formula  symmetry  theory  remark  volume [Å³ per atom]  lab value
HfNi4  I4/m, No. 87  r²SCAN+rVV10  -  12  -
Ag2CuY3  P4/mmm, No. 123  r2SCAN  -  23  -
Ni6TiSi2Ge2  Amm2  HSE06  -  12  -
AlMo6  C2/m  r2SCAN  -  16  -
Pd5Sc4Zr  P4/mmm, No. 123  r2SCAN  -  18  -
Y6GaTe5  C2/m  r²SCAN+D3(BJ)-ATM  -  29  -
Mg2SeTe  P3m1, No. 156  PET-MAD-S 1.6 (machine-learned potential)  -  30  -
Ta2Nb2Ir  Fmmm  PBEsol  doubtful: it relaxed to a cell whose proportions differ from the given one's by over 8%  17  -
La4Ir4ZnPd3  P2/m  r2SCAN  -  19  -
GeSi4Sn3  Cm, No. 8  PBEsol  -  25  -
CGe2La2NZn4  C2/m, No. 12  PBEsol  -  17  -
CoO6PbRu  P312, No. 149  PBEsol  -  12  -
K2Sn4Se5S3  P1  PBEsol  -  31  -
A15 Nb3Pb  Pm-3n, No. 223  PBEsol  -  19  volume = 18.96 Å³/atom (diffraction)
Mg4STe3  Amm2, No. 38  SOGGA  -  31  -
CaCuO2  Cmmm  r2SCAN  -  12  -